First-principles data

| compound | symmetry | case | theory | remark | computed band gap [eV] | experimental value |
|---|---|---|---|---|---|---|
| In$_2$GaAlO$_6$ | Cm, monoclinic | - | HSE06@PBE | - | 2.99 | - |
| SrAl$_2$ZrO$_6$ | Imm2, orthorhombic | - | HSE06@PBE | - | 5.47 | - |
| In$_2$PBr | Pmn2$_1$, orthorhombic | uniaxial strain ∥ [100]: +3% | HSE06@PBE | doubtful: the k-points may have missed a band edge, or a crossing of bands | 0.81 | - |
| BaAg$_2$SnS$_4$ | I222, orthorhombic | (001) biaxial strain, ε = +0.5% | PBE0@PBE | - | 2.07 | unstrained BaAg2SnS4 (I222): band gap 1.77 eV (powder, UV-Vis-NIR diffuse reflectance) |